{"formula": "Al7Mo6", "sg": "R-3m, rhombohedral", "case": "ε_[11-20] = -0.8%, uniaxial", "xc": "DFT (PBEsol)", "c-axis lattice parameter [Å]": 26.34, "density ρ [g/cm3]": 6.690, "mean distance to the closest neighbouring atom [Å]": 2.530, "min. Al–1NN distance [Å]": 2.453, "longest center-to-vertex distance in the Al coordination polyhedron [Å]": 2.982, "average Poisson strain [%]": 0.179}
{"formula": "DyNi6Sn6", "sg": "P6/mmm", "xc": "DFT (PBE)", "E_form [eV per atom]": -0.29}
{"formula": "CaHfAs2", "sg": "R-3m", "xc": "DFT (PBEsol)", "DOS within ~0.2 eV of E_F [states/eV per atom]": 0.160, "Fermi velocity averaged over the Fermi surface [10⁵ m/s]": 6.402}
{"formula": "B7N4P3", "sg": "R3m", "case": "-0.75% biaxial strain in the (0001) plane", "xc": "DFT (PBEsol)", "DOS within ~0.4 eV of E_F [states/eV per atom]": 0.054, "elastic strain energy [meV atom⁻¹]": 1.506, "average in-plane stress (tensile positive) [GPa]": -3.768}
{"formula": "MoNbN2", "sg": "Pmm2, orthorhombic", "xc": "SevenNet-0 (machine-learned potential)", "Voigt–Reuss–Hill shear modulus [GPa]": 114.4, "VRH Young's modulus [GPa]": 302.5, "polycrystalline Poisson's ratio ν (Hill average)": 0.322, "longitudinal wave velocity of the polycrystalline aggregate [km s⁻¹]": 7.201, "speed of sound (shear waves, polycrystal) [km s⁻¹]": 3.688, "Debye temperature from elastic wave velocities [K]": 558.1}
{"formula": "SnSSe", "sg": "C2/m, monoclinic", "xc": "SevenNet-l3i5+D3(BJ) (machine-learned potential)", "E_form [eV per atom]": -0.45}
{"formula": "BeZnSTe", "sg": "Cm", "case": "+0.8% biaxial strain in the (001) plane", "xc": "DFT (PBEsol)", "average volume per atom [Å³/atom]": 20.5}
{"formula": "Pb2ZrTiO6", "sg": "P4/mmm", "xc": "DFT (PBEsol)", "average volume per atom [Å³/atom]": 13.2}
{"formula": "galena (PbS)", "xc": "PW91", "E_form [eV per atom]": -0.57, "observed": "formation enthalpy = -0.52 eV/atom (galena, 298 K)"}
{"formula": "Ga3Sc2YN6", "sg": "P3m1, trigonal", "case": "lattice parameters set to YSc2In3N6 values", "xc": "DFT (PBEsol)", "mean distance to the closest neighbouring atom [Å]": 2.260, "average Ga-site bond length (6 nearest neighbors) [Å]": 2.283}
{"formula": "SrBaHf2O6", "sg": "P4/mmm", "case": "+1.6% biaxial strain in the (110) plane, other dimensions held", "xc": "PBE0@PBE", "calculated minimum direct band gap [eV]": 6.239}
{"formula": "Ca2Ge", "sg": "P6_3/mmc, hexagonal", "case": "8 GPa", "xc": "DFT (PBEsol)", "average volume per atom [Å³/atom]": 22.2, "observed": "Ca2Ge (P63mc) at ambient pressure: volume = 31.39 Å³/atom (diffraction)"}
{"formula": "SnZr2HfO8", "sg": "Amm2, orthorhombic", "xc": "DFT (PBE)", "density ρ [g/cm3]": 7.238, "mean distance to the closest neighbouring atom [Å]": 2.057, "cell parameter a [Å]": 3.589, "lattice parameter b [Å]": 7.273, "c-axis lattice parameter [Å]": 10.68, "average Sn-site bond length (4 nearest neighbors) [Å]": 2.069}
{"formula": "Ti3HfO8", "sg": "C222, orthorhombic", "xc": "DFT (r2SCAN)", "calculated minimum direct band gap [eV]": 2.677}
{"formula": "Sn5CuO6", "sg": "Cm, monoclinic", "case": "10 GPa", "xc": "DFT (LDA)", "average volume per atom [Å³/atom]": 13.8}
{"formula": "BaPd2As2", "sg": "P4/mmm", "xc": "DFT (r2SCAN)", "DOS within ~0.2 eV of E_F [states/eV per atom]": 0.303}